{"compound": "tetragonal V4GaPb", "space_group": "P4/mmm, #123", "system": "lattice parameters set to V4GaGe values", "method": "PBEsol", "optical reflectance for 589 nm light [%]": 49.07, "n at 589 nm": 3.888, "k at 589 nm": 2.578, "n at 193 nm": 1.589, "k at 193 nm": 2.238}
{"compound": "trigonal Ga6P2AsSb3", "space_group": "P3m1, #156", "method": "PET-MAD-S 1.6 (machine-learned potential)", "bulk modulus B [GPa]": 59}
{"compound": "USbS", "space_group": "I4/mmm", "method": "HISS", "magnetic moment per atom [μB/atom]": 0.83}
{"compound": "tetragonal Pt4Ru5", "space_group": "I4/mmm, #139", "method": "r2SCAN", "atomic volume [Å^3/atom]": 14.3}
{"compound": "Na5NpO6", "space_group": "C2/m", "system": "+2.25% biaxial strain in the (100) plane", "method": "PET-OMat-S+D3(BJ) (machine-learned potential)", "atomic volume [Å^3/atom]": 13.1, "lab value": "unstrained Na5NpO6 (C2/m): volume 13.07 Å³/atom (298 K, diffraction)"}
{"compound": "monoclinic CdBiO2F", "space_group": "P21/m, #11", "method": "SevenNet-0+D3(BJ) (machine-learned potential)", "remark": "without LO-TO splitting", "highest-frequency Γ mode without LO–TO splitting [cm-1]": 551}
{"compound": "trigonal TaTi5C4", "space_group": "P3m1, #156", "method": "PBEsol", "formation energy per atom [eV atom⁻¹]": -0.71}
{"compound": "Ta4Nb5", "space_group": "I4/mmm", "method": "PET-OMAD-S (machine-learned potential)", "formation energy per atom [eV atom⁻¹]": 0.00}
{"compound": "hexagonal ScAuIn", "space_group": "P-62m, #189", "method": "BLYP", "atomic volume [Å^3/atom]": 22.1}
{"compound": "orthorhombic MgPb3Se3Te", "space_group": "Pmm2, #25", "method": "r2SCAN", "a [angstrom]": 4.272, "b [angstrom]": 6.210, "length of lattice vector c [angstrom]": 8.688, "ρ [g/cm³]": 7.280, "average nearest-neighbor distance [angstrom]": 2.963}
{"compound": "orthorhombic Pb3ZrTiRuO9", "space_group": "Amm2, #38", "system": "+2.4% biaxial strain parallel to (100)", "method": "PBEsol+DMFT", "maximum long-time d-shell magnetic moment in the paramagnetic phase [μ_B]": 1.493, "maximum instantaneous local moment of a d shell [μ_B]": 1.954, "mass enhancement m*/m": 4.063}
{"compound": "Ti3NbCu2", "space_group": "P4/mmm", "system": "+2.4% biaxial strain in the (100) plane", "method": "PBEsol", "remark": "doubtful", "strain energy E_s [meV atom⁻¹]": -3.370}